Calculated properties

[r²SCAN] Ti2GeN (R-3m, rhombohedral) (remark: without LO-TO splitting): maximum zone-center phonon frequency (no LO-TO splitting) = 598 1/cm
[PET-MAD-S 1.6+D3(BJ) (machine-learned potential)] fluorite-type SrCl2, biaxially strained by -4.5% in the (001) plane: atomic volume = 26.3 Å³/atom [experimental value: unstrained SrCl2 (Fm-3m): volume = 28.23 Å³/atom (diffraction)]
[r²SCAN] CsKNaSb (P-3m1, trigonal), uniaxial strain ε = -4.5% along [11-20]: minimum optical phonon frequency ω_min at the Γ point (imaginary modes negative) = 34.52 1/cm
[GGA-PBEsol] ordered Sn2.5Ge0.5C2 (I-4, tetragonal): minimum optical phonon frequency ω_min at the Γ point (imaginary modes negative) = 99.60 1/cm, direction-averaged lattice contribution to the thermal conductivity at 300 K = 39.85 W/m·K, 300 K lattice thermal conductivity (LTC) transverse to the c axis = 40.40 W/m·K, c-axis phonon thermal conductivity κ_ph at T = 300 K = 38.75 W/m·K, mean κ_lat of the monoisotopic crystal at T = 300 K = 45.71 W/m·K
[r²SCAN] LuSbSe (I4/mmm, tetragonal), lattice fixed to that of ScSbSe (remark: without LO-TO splitting): maximum zone-center phonon frequency (no LO-TO splitting) = 187 1/cm
[rVV10] Hf3Te2 (I4/mmm, tetragonal), uniaxial strain ε = +4.5% along [100]: minimum optical phonon frequency ω_min at the Γ point (imaginary modes negative) = 55.72 1/cm
[HSE] KSnO3 (P4mm) (remark: without LO-TO splitting): maximum zone-center phonon frequency (no LO-TO splitting) = 669 1/cm
[HSE06+D3(BJ)] Sc2OS2 (Cmc2_1, orthorhombic): minimum optical phonon frequency ω_min at the Γ point (imaginary modes negative) = 139.7 1/cm
[PET-OMAD-S (machine-learned potential)] SrMg2N2 (P-3m1, trigonal): arithmetic mean of the Voigt and Reuss shear moduli = 75.15 GPa, VRH Young's modulus = 179.3 GPa, elastic constant C11 = 193.3 GPa, elastic constant C12 = 50.71 GPa, elastic constant C13 = 49.96 GPa, elastic constant C33 = 188.6 GPa
[B1WC] CaHfO3 (R-3, rhombohedral): calculated electronic band gap = 6.45 eV
[PET-OMat-S (machine-learned potential)] Sc4MoAl3 (I4/mmm, tetragonal): arithmetic mean of the Voigt and Reuss shear moduli = 41.26 GPa, VRH Young's modulus = 106.0 GPa, elastic constant C11 = 159.4 GPa, elastic constant C12 = 14.93 GPa, elastic constant C13 = 72.31 GPa, elastic constant C33 = 102.0 GPa
[r2SCAN+D3(BJ)-ATM] Rb2NaInI4 (P2/m, monoclinic), biaxially strained by -1.5% in the (100) plane: calculated electronic band gap = 3.10 eV